Simulation summary

| Compound | Space group | Case | Functional | Remark | Result | experiment |
|---|---|---|---|---|---|---|
| MgAu<sub>2</sub>O<sub>4</sub> | C2/c, #15 | neutral Mg antisite on the Au site, relative to the pure elements, supercell of 28 atoms | r2SCAN meta-GGA | - | E<sub>f</sub> -3.38 eV | - |
| BaNi<sub>4</sub>Ga<sub>6</sub> | P-6m2, #187 | neutral H interstitial, 33-atom supercell | r2SCAN meta-GGA | - | density of states N(E) averaged over approximately E<sub>F</sub> ± 0.4 eV 0.379 states/eV per atom | - |
| In<sub>3</sub>Ga<sub>2</sub>AlSb<sub>6</sub> | P-4m2, #115 | B replacing Ga, 1 of 4 replaced | PBEsol0 | - | calculated maximum bandgap in the neighbourhood of the Fermi energy 0.911 eV; calculated gap between the highest occupied and lowest unoccupied levels 0.911 eV | - |
| WTiC<sub>2</sub> | Pmm2, #25 | neutral W vacancy defect, 32-atom supercell | r2SCAN+D3(BJ)-ATM+SOC | - | density of states N(E) averaged over approximately E<sub>F</sub> ± 0.4 eV 0.573 states/eV per atom | - |
| chalcopyrite CuGaSe<sub>2</sub> | - | - | DD-PBE0 | - | calculated maximum bandgap in the neighbourhood of the Fermi energy 0.880 eV; calculated gap between the highest occupied and lowest unoccupied levels 0.880 eV | band gap = 1.68 eV (chalcopyrite) |
| Ba<sub>3</sub>Ta<sub>2</sub>TiO<sub>9</sub> | P-3m1, #164 | N replacing O (next to 2 Ta), 1 of 27 replaced | HSE12s | - | density of states N(E) averaged over approximately E<sub>F</sub> ± 0.4 eV 0.194 states/eV per atom | - |
| Rh3IrGe4 | Pm | - | SG4 | - | density of states N(E) averaged over approximately E<sub>F</sub> ± 0.4 eV 0.483 states/eV per atom | - |
| BaSrBi<sub>2</sub>Cu<sub>2</sub>S<sub>6</sub> | Amm2, #38 | - | r2SCAN meta-GGA | - | median optical transition energy 4.718 eV; enthalpy of mixing ΔH<sub>mix</sub> from the Cmcm end members BaBiCuS<sub>3</sub> and SrBiCuS<sub>3</sub> 2.656 meV per atom | - |
| SnZrO<sub>3</sub> | R-3, #148 | - | r2SCAN+rVV10 | - | ΔE<sub>f</sub> -2.71 eV/atom | - |
| TaV<sub>4</sub>Ga<sub>3</sub>(010) surface | Immm, #71 | 10.3 Å thick film | HSE06 hybrid DFT | - | E<sub>vac</sub> − E<sub>F</sub> 4.95 eV | - |
| YSc2Sb3 | I4/mmm | - | DFT (PBEsol) | - | ΔE<sub>f</sub> -1.04 eV/atom | - |
| wurtzite InAs | P63mc | Cd substituting for In, 1 in 18 | DFT (PBEsol) | doubtful | substitution energy E<sub>sub</sub> 0.73 eV | - |
| TiSiSb(100) surface | P4/nmm, #129 | 9.0 Å thick film | r2SCAN meta-GGA | - | E<sub>vac</sub> − E<sub>F</sub> 4.36 eV | - |
| BaMo2F8 | Immm | - | HSE06 hybrid DFT | not the ground state | unit-cell parameter a 4.122 Å; unit-cell parameter b 8.484 Å; unit-cell edge length c 9.486 Å; D<sub>calc</sub> 4.818 g/cm3; nearest-neighbor distance averaged over all atoms 2.107 Å; min. internuclear distance 2.000 Å | - |
| Ca<sub>3</sub>PdAl<sub>3</sub>Ge<sub>2</sub> | P31m, #157 | - | DFT (PBEsol) | - | density of states N(E) averaged over approximately E<sub>F</sub> ± 0.4 eV 0.381 states/eV per atom | - |
| TiSi<sub>2</sub> | P3<sub>2</sub>12, #153 | Ta replacing Ti, 1 of 9 replaced | HSE06 hybrid DFT | - | substitution energy E<sub>sub</sub> -0.11 eV | - |
| ScAg<sub>2</sub>Zn(001) surface | Cmcm, #63 | 6.9 Å thick film | DFT-LDA | - | density of states N(E) averaged over approximately E<sub>F</sub> ± 0.2 eV 1.087 states/eV per atom | - |
| K<sub>2</sub>TeBr<sub>6</sub> | P2<sub>1</sub>/c, #14 | - | HSE06 hybrid DFT | - | unit-cell parameter a 7.599 Å; unit-cell parameter b 8.136 Å; unit-cell edge length c 13.02 Å; cell angle beta (conventional cell) 124.9 ° | a = 7.491, b = 7.549, c = 13.027 Å (on the paper's own axes) |
| Sr2SbBr | I41/amd | - | OFR2 | doubtful | CBM effective mass 0.42 m0 | - |
| Ti3FeIr2 | P4/mmm | - | r2SCAN meta-GGA | - | ΔE<sub>f</sub> -0.70 eV/atom | - |
| half-Heusler NiMnSb | F-43m | Pd substituting for Ni, 1 in 8 | DFT (PBEsol) | - | substitution energy E<sub>sub</sub> 0.01 eV | - |
| TiMoPd | P4/nmm, #129 | - | vdW-DF2 | - | density of states N(E) averaged over approximately E<sub>F</sub> ± 0.4 eV 0.672 states/eV per atom | - |
| Cu<sub>2</sub>HgSiS<sub>2</sub>Se<sub>2</sub>(110) surface | Fmm2, #42 | 5.6 Å thick film | PET-OMAD-S (machine-learned potential) | - | surface energy σ 0.35 J m-2 | - |
| La<sub>2</sub>Pd<sub>2</sub>Bi | P4/mbm, #127 | - | HISS | - | density of states N(E) averaged over approximately E<sub>F</sub> ± 0.4 eV 0.475 states/eV per atom | - |
| Hg<sub>2</sub>ZnSTe<sub>2</sub> | Cm, #8 | As replacing Te (site 2 of 4), As doping level: 8.33% | r2SCAN meta-GGA | - | calculated gap between the highest occupied and lowest unoccupied levels 0.000 eV | - |
| Mn<sub>2</sub>Pd<sub>3</sub>AgAu<sub>5</sub> | Cm, #8 | - | r2SCAN meta-GGA | - | ΔE<sub>f</sub> -0.28 eV/atom | - |
| ZrTa<sub>2</sub>C<sub>3</sub> | I4/mmm, #139 | - | r2SCAN meta-GGA | - | V/N 11.7 A^3/atom | - |
| Mg4Au3Ga | P4/mmm | (110) surface, 4.6 Å film | r2SCAN meta-GGA | - | nearest-neighbor distance averaged over all atoms 2.775 Å; film thickness t from the outermost nuclear positions 2.623 Å; min. internuclear distance 2.760 Å | - |
| Hg<sub>6</sub>S<sub>5</sub>Te | C2, #5 | Cl replacing S (site 3 of 3), 1 of 15 replaced | r2SCAN meta-GGA | - | calculated gap between the highest occupied and lowest unoccupied levels 0.000 eV | - |
| K<sub>2</sub>Sn<sub>2</sub>S<sub>5</sub> | C2/c, #15 | neutral S vacancy defect (site 2 of 3), 36-atom supercell | HSE06 hybrid DFT | - | calculated maximum bandgap in the neighbourhood of the Fermi energy 1.787 eV; calculated gap between the highest occupied and lowest unoccupied levels 1.787 eV | undoped K2Sn2S5 (monoclinic, C2/c): band gap = 2.36 eV |
| SnS<sub>2</sub> | - | 2D sheet | DFT (PBEsol) | - | ionisation energy 6.75 eV | - |
| Ba2VPO7 | Cm | neutral Ba interstitial, 33-atom cell | HSE06 hybrid DFT | - | calculated maximum bandgap in the neighbourhood of the Fermi energy 2.417 eV; calculated gap between the highest occupied and lowest unoccupied levels 2.328 eV; net spin magnetic moment per cell 2 μB; maximum atom-resolved spin moment 0.741 μB | - |